r2SCAN+D3(BJ) run on SnSSe in P2/m, freestanding sheet, 1 layer finished: conduction band minimum below the vacuum level = 5.31 eV
optB86b-vdW run on Sc2SeTe2 in R-3m, sheet, 1 layer finished: conduction band minimum below the vacuum level = 5.09 eV
GGA-PBE run on 2H-tungsten disulphide, freestanding sheet, 4 layers finished: conduction band minimum below the vacuum level = 4.01 eV; vs experiment: WS2 (R3m): electron affinity 3.62 eV (film, 1 layer, inverse photoemission with UPS)
GGA-PBEsol run on Pb₃Bi₅SbTe₁₂, freestanding sheet finished: conduction band minimum below the vacuum level = 4.39 eV
GGA-PBE run on HfSiO4 in Cmmm, (010) surface, 9.8 Å film finished: conduction band minimum below the vacuum level = 5.56 eV
PBE+D3(BJ) run on In₂GaP₃(100) in I4̄m2, 4.1 Å film finished: conduction band minimum below the vacuum level = 3.87 eV
HSE06@PBE run on Pd₃P₂S₈ (palladium thiophosphate) in P3̄m1, freestanding sheet, 2 layers finished: conduction band minimum below the vacuum level = 4.47 eV
PW91 run on HfNiSi(110) in F4̄3m, 8.1 Å film finished: conduction band minimum below the vacuum level = 3.48 eV
GGA-PBEsol run on Sc2O3 in R-3c, (0001) surface, 7.1 Å film finished: conduction band minimum below the vacuum level = 3.60 eV
PBE+D3(BJ) run on bulk Janus 3R-MoSSe, freestanding sheet, 4 layers (remark: doubtful) finished: conduction band minimum below the vacuum level = 3.60 eV
GGA-PBE run on Ga3PAs2 in Imm2, (100) surface, 5.9 Å film finished: conduction band minimum below the vacuum level = 4.86 eV
WC run on wurtzite indium(III) antimonide(101̄0) in P6₃mc, 16.2 Å film finished: conduction band minimum below the vacuum level = 4.29 eV; vs experiment: InSb (cubic, F-43m): electron affinity 4.59 eV
HSE run on Ga₂Al₃Sb₅(100) in Imm2, 4.4 Å film finished: conduction band minimum below the vacuum level = 3.56 eV
GGA-PBEsol run on ScGaAlN₃(112̄0) in P3m1, 9.2 Å film finished: conduction band minimum below the vacuum level = 3.37 eV
rVV10 run on MoSeTe in Pnma, freestanding sheet, 1 layer finished: conduction band minimum below the vacuum level = 3.93 eV
GGA-PBEsol run on zinc-blende cadmium telluride(110), 11.5 Å film finished: conduction band minimum below the vacuum level = 3.96 eV; vs experiment: CdTe (F-43m): electron affinity 4.5 eV (300 K)
DFT-LDA run on InI (indium(I) iodide) in Cmcm, (001) face, 11.7 Å film finished: conduction band minimum below the vacuum level = 3.83 eV
HSE06@PBE run on alpha-cristobalite SiO2 in P43212, (001) surface, 7.1 Å film finished: conduction band minimum below the vacuum level = 4.07 eV; vs experiment: SiO2 (phase not stated): electron affinity 0.9 eV
PBE+D4 run on InAl₂PAs₂(010) in Cm, 4.1 Å film finished: conduction band minimum below the vacuum level = 3.57 eV
HSE06@PBE run on Al3P2As in P3m1, (11-20) surface, 5.9 Å film finished: conduction band minimum below the vacuum level = 4.93 eV
GGA-PBE run on MgZn4S5 in R3m, (11-20) surface, 5.8 Å film finished: conduction band minimum below the vacuum level = 3.45 eV
HSE run on Mg₂CdZnO₄(010) in Cm, 5.1 Å film finished: conduction band minimum below the vacuum level = 3.41 eV
GGA-PBEsol run on α-magnesium bismuthide(112̄0) in P3̄m1, 4.7 Å film finished: conduction band minimum below the vacuum level = 3.60 eV
PBE+D3(BJ) run on thortveitite-type indium disilicate(110), 15.6 Å film finished: conduction band minimum below the vacuum level = 5.10 eV
GGA-PBE run on TiSnSe₄(110) in Imma, 5.3 Å film finished: conduction band minimum below the vacuum level = 5.13 eV
r²SCAN run on AgTlTe(010) in Pnma, 9.9 Å film finished: conduction band minimum below the vacuum level = 3.37 eV
r2SCAN+rVV10 run on Ti2Sn2MoSe10 in C2, sheet, 2 layers (remark: doubtful: the cells may differ in a second way, such as a distortion that only some of them made, so their differences needn't come from the stated change) finished: conduction band minimum below the vacuum level = 5.55 eV
PW91 run on PbSi₂C₃(100) in Imm2, 6.5 Å film finished: conduction band minimum below the vacuum level = 4.68 eV
GGA-PBEsol run on wurtzite tin carbide(112̄0), 5.3 Å film, hydrogen-capped finished: conduction band minimum below the vacuum level = 2.08 eV
HSE run on Sb₄Se₃Te₃ in Pm, freestanding sheet, 3 layers (remark: doubtful) finished: conduction band minimum below the vacuum level = 5.02 eV
GGA-PBEsol run on InAlP2 in P-4m2, (100) surface, 18.0 Å film finished: conduction band minimum below the vacuum level = 4.37 eV
HSE06@PBE run on zinc-blende ZnSe in F-43m, (110) surface, 8.1 Å film finished: conduction band minimum below the vacuum level = 3.67 eV; vs experiment: electron affinity 4.12 eV ((110) face, photoemission ionisation energy minus band gap)